In the lab, Ge (P43212) shows a volume of 20.45 Å³/atom (diffraction).
Q: What does optB88-vdW give for Ge (P4_32_12, no. 96)?
A: The volume is 22.0 Å³ per atom.

In the lab, unstrained RuAl (Pm-3m) shows a volume of 13.39 Å³/atom (diffraction).
Q: What does MACE-MPA-0 (machine-learned potential) give for B2 RuAl (Pm-3m, no. 221) ((001) biaxial strain, ε = +2%)?
A: The volume is 14.0 Å³ per atom.